Calculated properties

We ran LAK on cubic perovskite KPbCl3 and found that its second-order elastic constant C44 is 2.69 GPa, its ν_H is 0.353, its v_L (polycrystal) is 3.294 km s⁻¹, its transverse acoustic velocity v_T in polycrystalline form is 1.568 km s⁻¹ and its Debye temperature (elastic) is 157.7 K.

We ran PET-MAD-S 1.6 (machine-learned potential) on α-CTa2 (P-3m1) and found that its second-order elastic constant C44 is 101.6 GPa, its ν_H is 0.284, its v_L (polycrystal) is 5.248 km s⁻¹, its transverse acoustic velocity v_T in polycrystalline form is 2.880 km s⁻¹ and its Debye temperature (elastic) is 398.3 K.

When LiCuCl2 (P4/mmm) is calculated with SevenNet-l3i5 (machine-learned potential), the second-order elastic constant C44 is 21.51 GPa.

When NaAuClBr (R3m) is calculated with MACE-MPA-0 (machine-learned potential), the second-order elastic constant C44 is 1.41 GPa.

We ran PET-OMat-S (machine-learned potential) on ordered Al0.5Ga0.5Bi (P3m1) and found that its second-order elastic constant C44 is 16.64 GPa, its ν_H is 0.267, its v_L (polycrystal) is 3.132 km s⁻¹, its transverse acoustic velocity v_T in polycrystalline form is 1.766 km s⁻¹ and its Debye temperature (elastic) is 180.9 K.

We ran GFN1-xTB (tight binding) on ordered AlP0.25As0.75 (I-42m) and found that its second-order elastic constant C44 is 41.81 GPa, its ν_H is 0.305, its Vickers hardness (empirical model) is 4.638 GPa, its v_L (polycrystal) is 5.587 km s⁻¹, its transverse acoustic velocity v_T in polycrystalline form is 2.961 km s⁻¹ and its Debye temperature (elastic) is 354.1 K.

We ran LDA on LiCdF3 (Pm-3m) and found that its second-order elastic constant C44 is 42.13 GPa, its ν_H is 0.308, its v_L (polycrystal) is 5.538 km s⁻¹, its transverse acoustic velocity v_T in polycrystalline form is 2.916 km s⁻¹ and its Debye temperature (elastic) is 460.9 K.

We ran SevenNet-0 (machine-learned potential) on ordered Ga0.5Al0.5N (P3m1) and found that its second-order elastic constant C44 is 89.29 GPa, its ν_H is 0.282, its Vickers hardness (empirical model) is 14.67 GPa, its v_L (polycrystal) is 8.304 km s⁻¹, its transverse acoustic velocity v_T in polycrystalline form is 4.576 km s⁻¹ and its Debye temperature (elastic) is 679.4 K.

We ran MACE-MPA-0 (machine-learned potential) on Au3Ag3Sn2 (P-6m2) and found that its second-order elastic constant C44 is 14.68 GPa.

When FeCoNiPt (P4/mmm) is calculated with MACE-MPA-0 (machine-learned potential), the second-order elastic constant C44 is 128.3 GPa, the ν_H is 0.291, the v_L (polycrystal) is 5.366 km s⁻¹, the transverse acoustic velocity v_T in polycrystalline form is 2.911 km s⁻¹ and the Debye temperature (elastic) is 414.9 K.

When ReFe9 (P-6m2) is calculated with PET-OMat-S (machine-learned potential), the second-order elastic constant C44 is 74.27 GPa.

We ran PET-OMat-S (machine-learned potential) on Y3GaAl2N6 (P3m1) and found that its second-order elastic constant C44 is 27.15 GPa.

When In5GaP6 (P3m1) is calculated with PET-OMat-S (machine-learned potential), the second-order elastic constant C44 is 28.27 GPa.

When ordered AlSe0.5S0.5 (P-6m2) is calculated with SevenNet-0+D3(BJ) (machine-learned potential), the second-order elastic constant C44 is 5.44 GPa.

When ordered Sn0.5Ge0.25Si0.25O2 (I-4) is calculated with MACE-MPA-0 (machine-learned potential), the second-order elastic constant C44 is 27.36 GPa, the ν_H is 0.382, the v_L (polycrystal) is 6.432 km s⁻¹, the transverse acoustic velocity v_T in polycrystalline form is 2.807 km s⁻¹ and the Debye temperature (elastic) is 432.3 K.

We ran MACE-MPA-0 (machine-learned potential) on B2NP (P-4m2) (remark: doubtful: it relaxed to a cell whose proportions differ from the given one's by over 8%) and found that its second-order elastic constant C44 is 134.0 GPa.

When Co3IrSi4 (R3) is calculated with MACE-MPA-0 (machine-learned potential), the second-order elastic constant C44 is 116.5 GPa, the ν_H is 0.301, the v_L (polycrystal) is 6.821 km s⁻¹, the transverse acoustic velocity v_T in polycrystalline form is 3.639 km s⁻¹ and the Debye temperature (elastic) is 536.7 K.

When YTaAg3Ga3 (P-4m2) is calculated with PET-OMAD-S (machine-learned potential), the second-order elastic constant C44 is 54.65 GPa, the ν_H is 0.318, the v_L (polycrystal) is 4.047 km s⁻¹, the transverse acoustic velocity v_T in polycrystalline form is 2.089 km s⁻¹ and the Debye temperature (elastic) is 266.8 K.

When Ta3Nb4WC4 (P3m1) is calculated with MACE-MPA-0 (machine-learned potential), the second-order elastic constant C44 is 88.63 GPa.

When Ga2AlAs3 (I-4m2) is calculated with GFN1-xTB (tight binding), the second-order elastic constant C44 is 37.10 GPa.

When wurtzite InN (P63mc) is calculated with GFN1-xTB (tight binding), the second-order elastic constant C44 is 22.85 GPa, the ν_H is 0.335, the Vickers hardness (empirical model) is 4.313 GPa, the v_L (polycrystal) is 4.326 km s⁻¹, the transverse acoustic velocity v_T in polycrystalline form is 2.156 km s⁻¹ and the Debye temperature (elastic) is 277.9 K. In the lab, it shows a Knoop hardness of 1140 kgf/mm² (wurtzite) and a Debye temperature of 660 K (calorimetric, fit over narrow temperature range, heat capacity Debye fit). In the lab, InN (P63mc) shows a C44 of 55 GPa (film, grazing-incidence inelastic x-ray scattering).

We ran PET-OMat-S (machine-learned potential) on Zn2BVO6 (R3) and found that its second-order elastic constant C44 is 26.14 GPa, its ν_H is 0.329, its v_L (polycrystal) is 6.380 km s⁻¹, its transverse acoustic velocity v_T in polycrystalline form is 3.219 km s⁻¹ and its Debye temperature (elastic) is 498.0 K.

When ordered InSe0.25S0.75 (P3m1) is calculated with PET-OMAD-S+D3(BJ) (machine-learned potential), the second-order elastic constant C44 is 12.88 GPa and the ν_H is 0.294.

When ordered SnZr0.5Ti0.5O3 (P4/mmm) is calculated with SevenNet-l3i5 (machine-learned potential), the second-order elastic constant C44 is 58.73 GPa.